Simulation summary

DFT-PBEsol predicts that CdMn2SiO6 (P-3m1) (remark: not the ground state) has a net magnetic moment μ of 0.80 μ_B/atom. PET-OMat-S (machine-learned potential) predicts that Ti8C5 (R-3m) (-3.6% biaxial strain in the (0001) plane, other dimensions held) has an energy relative to the unstrained structure of 47.38 meV/atom and a mean in-plane stress σ_∥ (positive = tensile) of -18.27 GPa. DFT-PBEsol predicts that a freestanding sheet of indium monosulfide (+1.6% uniaxial strain in its plane, at right angles to a shortest lattice vector) has a calculated direct gap E_g,dir of 1.897 eV. DFT-PBE predicts that MgZrSb₂ (No. 166) (on the lattice of MgZrBi2) has a density of electronic states g(E) within roughly 0.2 eV on either side of the Fermi level of 0.395 states/eV per atom and an average electron speed at the Fermi level of 4.823 10⁵ m/s. DFT-PBE predicts that MgZn3Te4 (P3m1) has a m_e* of 0.10 m_0. PBE+D3(BJ) gives cubic perovskite potassium magnesium fluoride a compression modulus of 73 GPa. Measurements on it find a bulk modulus of 71.2 GPa (cubic perovskite, high-pressure synchrotron powder x-ray diffraction). r2SCAN+D3(BJ)-ATM predicts that niobium dioxide (No. 194) has an average volume per atom of 12.4 Å3/atom. When NbO2 (I41/a) is measured, the volume is 11.72 Å³/atom (diffraction). PBE+U predicts that Cs2Ni3ZrF12 (R-3m) has a heat of formation of -3.02 eV atom⁻¹. DFT-PBEsol predicts that Cr₂Tl (No. 139) (+1.5% uniaxial strain along [001], other dimensions held) has a calculated bandgap of 0.00 eV. DFT-PBEsol predicts that A-type lanthanum oxide (-1.5% biaxial strain in the (0001) plane) (remark: without LO-TO splitting) has a maximum zone-center phonon frequency (no LO-TO splitting) of 442 cm⁻¹. In the lab, unstrained La2O3 (P-3m1) shows a highest zone-centre phonon of 408 cm⁻¹ (single crystal, Raman spectroscopy). DFT (LDA) predicts that Mo2S3Se (P3m1) (remark: doubtful: it includes the strain energy of another functional's geometry) has a heat of formation of -0.99 eV atom⁻¹. PET-MAD-S 1.6 (machine-learned potential) predicts that Ga₂BP₃ (No. 44) (at 20 GPa) has an average volume per atom of 14.7 Å3/atom. DFT-r2SCAN gives NaAg₄Sb₂ (No. 166) a heat of formation of -0.12 eV atom⁻¹. GW (G₀W₀@PBE) predicts that zinc blende tin carbide has a calculated bandgap of 1.33 eV. DFT-PBEsol predicts that ZrWN2 (P-6) has a heat of formation of -1.08 eV atom⁻¹. rSCAN predicts that 2H-SiGe (remark: without LO-TO splitting) has a maximum zone-center phonon frequency (no LO-TO splitting) of 416 cm⁻¹. In experiments on Si0.5Ge0.5 (diamond-type random alloy, Fd-3m), the highest zone-centre phonon is 490 cm⁻¹ (film, 300 K, Raman scattering). PET-OMat-S+D3(BJ) (machine-learned potential) predicts that lanthanum tantalate (No. 166) has a softest optical mode frequency at q = 0 (negative if unstable) of -129.7 cm⁻¹. Stillinger-Weber (force field) predicts that Hg₈S₇Se (No. 156) has an average volume per atom of 25.5 Å3/atom. HSE06@PBE gives KH (Fm-3m) a calculated bandgap of 4.50 eV. DFT-r2SCAN predicts that tin (No. 74) has a density of electronic states g(E) within roughly 0.4 eV on either side of the Fermi level of 0.438 states/eV per atom. DFT-PBE predicts that NiCoSi4 (R-3m) has an average volume per atom of 13.0 Å3/atom. DFT-PBE predicts that CoCu2Al (R3m) has an average volume per atom of 12.4 Å3/atom. Stillinger-Weber (force field) predicts that CdHgSe2 (P3m1) has a polycrystalline shear modulus in the Voigt-Reuss-Hill approximation of 24.62 GPa, a modulus of elasticity (Hill average) of 63.88 GPa, an elastic stiffness c11 of 87.36 GPa, an elastic stiffness c12 of 36.97 GPa, an elastic stiffness c13 of 33.32 GPa and an elastic stiffness c33 of 91.04 GPa. DFT (LDA) gives GaB₇N₈ (No. 44) (at 1.5 GPa) a m_e* of 0.51 m_0.